Ce6Mg23Sn (Fm-3m): theory against experiment

Volume. Calculations give 26.11 Å³/atom with DFT (r2SCAN). Experiment gives 26.09 Å³/atom (298 K, diffraction).